crystal	symmetry	case	method	remark	result	experiment
triclinic TaMoW₈	P1̄	-	EAM (force field)	-	lowest optical phonon at the zone centre (negative if imaginary) 114.4 cm⁻¹	-
orthorhombic ScPdCu	Cmcm	-	BLYP	doubtful: it includes the strain energy of another functional's geometry	formation energy -0.64 eV/atom	-
tetragonal Pd₄Zn₂AgSn	P4/mmm	-	r²SCAN	-	density 10.50 g/cm³; mean distance to the nearest neighbour 2.717 Å; lattice constant a 4.569 Å; lattice constant c 5.934 Å; mean distance from the Ag site to its 8 nearest neighbours 2.738 Å	-
tetragonal MgHgSn₂P₄	I4̄	-	r²SCAN	-	formation energy -0.21 eV/atom	-
tetragonal NbCoNiSi₂	I4̄m2	-	HSE12	-	net magnetic moment 0.40 μB/atom	-
As4Te3SeCl4	P1	-	HSE06+D3(BJ)	-	theoretical band gap 1.13 eV	-
TiRhAs	F-43m	-	GGA-PBEsol	-	formation energy -0.91 eV/atom	-
rhombohedral RbYIn₂F₆	R3	-	HISS	-	theoretical smallest direct gap 4.567 eV	-
BaCaTe2	P4/mmm	-	r2SCAN0	-	theoretical smallest direct gap 3.227 eV	-
LiBiS	P21/m	-	rVV10	-	theoretical band gap 0.00 eV	-
monoclinic MgPbP₂O₈	C2/m	-	MGGAC	-	mean electron effective mass 0.73 m_e	-
trigonal InGa₅P₅As	P3m1	-	optB86b-vdW	-	theoretical band gap 0.86 eV	-
In3Ga2P2Sb3	C2	-0.8% biaxial strain in the (010) plane	GW (G0W0@HSE06)	-	theoretical smallest direct gap 1.000 eV	-
w-BN	P6₃mc	+2.25% shear, axes [112̄0] and [11̄00]	PET-OMat-S (machine-learned potential)	without LO-TO splitting	highest zone-center phonon frequency 1114 cm-1	unstrained BN (hexagonal, AA' stacking, P63/mmc): highest zone-centre phonon 1366 cm⁻¹ (Raman spectroscopy)
NaLi2Nb3O6	Cm	-	r2SCAN+D3(BJ)-ATM	-	mean electronic relative permittivity 7.961; long-wavelength refractive index (mean over directions) 2.822	-
monoclinic MnVCo₆Si₄	C2/m	same cell size and shape as MnVCo₆Ga₄	SevenNet-0 (machine-learned potential)	without LO-TO splitting	highest zone-center phonon frequency 298 cm-1	-